1. Ba4Sn3Ge9 in Cm, monoclinic: HSE06 hybrid DFT volume 26.4 Å³/atom
2. tricalcium aluminate (Ca3Al2O6) in I4/mmm, tetragonal: rigid-ion Morse (force field) volume 11.5 Å³/atom [observed: Ca3Al2O6 (Pm-3m): volume 13.43 Å³/atom (diffraction)]
3. TiMnCoGa in F-43m, cubic, biaxial ε_∥ = -2.4%, (001) plane: r2SCAN meta-GGA (remark: doubtful) volume 13.4 Å³/atom
4. ScSnCl5 in Immm: r2SCAN meta-GGA volume 30.5 Å³/atom
5. Sr2Zr2N5 in P4/mmm: r2SCAN meta-GGA volume 16.4 Å³/atom
6. In4SnSe8 in R3m, rhombohedral, +3% axial strain in the [1-100] direction: PET-OMAD-S (machine-learned potential) volume 27.0 Å³/atom
7. K2NiF4-type Ca2GeO4 in I4/mmm, -0.75% biaxial strain in the (100) plane: rigid-ion Morse (force field) volume 11.6 Å³/atom [observed: unstrained Ca2GeO4 (Pnma): volume 14.46 Å³/atom (295 K, diffraction)]
8. VSn4 in I-42m, tetragonal, -1% axial strain in the [100] direction: DFT (PBEsol) volume 23.6 Å³/atom
9. FePt3Ni3 in R3m: DFT (PBEsol) volume 12.9 Å³/atom
10. Rb2NbSeCl5 in I4mm, tetragonal: r2SCAN meta-GGA volume 29.3 Å³/atom
11. Mn6BGe2 in P-62m, +0.5% uniaxial strain along [11-20]: r2SCAN meta-GGA volume 12.8 Å³/atom
12. SrMnAs in P4/nmm, tetragonal, at 4.5 GPa: r2SCAN meta-GGA (remark: doubtful: the cell isn't fully relaxed) volume 21.8 Å³/atom